DFT results

crystal  space group  system  functional  remark  result  lab value
As5 Mg3 Sb1  Cc, monoclinic  -  GGA-PBEsol  -  formation energy -0.25 eV per atom  -
barium cobalt nitride (Ba2CoN2)  C2/m, monoclinic  -  r²SCAN  -  density of states within about 0.2 eV of the Fermi level 0.389 states/eV per atom; spin polarisation near the Fermi level -44.47 %; largest spin moment on one atom 1.037 μB  -
InGa5Sb3Bi2As  Pmm2  -  DFT-LDA  doubtful: it includes the strain energy of another functional's geometry  energy of mixing from InGa5Sb3As3 and InGa5Sb3Bi3 in the Pmm2 structure 6.503 meV/atom  -
Rb3AuSn4 intermetallic  Pmmn, orthorhombic  (100) surface plane, slab thickness = 17.7 Å  HSE  -  mean distance to the nearest neighbour 3.085 Å; distance between the film's outermost nuclei 17.60 Å; shortest distance between two atoms 2.791 Å  -
potassium silver arsenide (K2AgAs)  Cmcm, orthorhombic  Mn substituting for Ag (MnAg), 25% Mn doping  optB88-vdW  -  calculated gap between filled and empty levels 0.450 eV  -
antimonselite (Sb2Se3)  -  2D sheet, 1-layer slab  r2SCAN+D4  -  ionization energy 5.36 eV  Sb2Se3 (orthorhombic, Pbnm setting, Pnma): ionisation energy = 5.13 eV ((100) face, XPS valence band edge and secondary electron cut-off)
cadmium bromide (CdBr2)  P6_3mc, hexagonal  2D sheet, 2L  DFT-LDA  -  electron effective mass 0.28 electron masses  -
V5Mo4 intermetallic  I4/mmm, tetragonal  neutral Mo antisite on the vanadium site (Mo_V) (next to 4 Mo and 4 V), supercell of 27 atoms  PBEsol+DMFT  -  largest lasting moment of a d shell in the paramagnet 0.198 μB; largest instantaneous moment of a d shell 1.862 μB  -
InGa7As2Sb6  P1  neutral Ga vacancy (site 1 of 7), 32-atom cell, from the pure elements  HSE  doubtful: it includes the strain energy of another functional's geometry  formation energy 2.96 eV  -
FeRh2In  Fm-3m  (110) surface, 8.7 Å film  vdW-DF-cx  -  magnetic moment 1.05 μB per atom  -
As2 Ga6 P3 Sb1  Pmm2, orthorhombic  neutral Ga vacancy (VGa) (site 1 of 6), supercell of 24 atoms  LAK  doubtful: the moment doesn't fit the electron count, so bands are partly filled on this k-mesh  net spin moment of the cell 1.469 μB; largest spin moment on one atom 0.151 μB  -
cobalt platinum silicide (Co2PtSi2)  P4/mbm, tetragonal  -  r²SCAN  -  density of states within about 0.2 eV of the Fermi level 0.556 states/eV per atom  -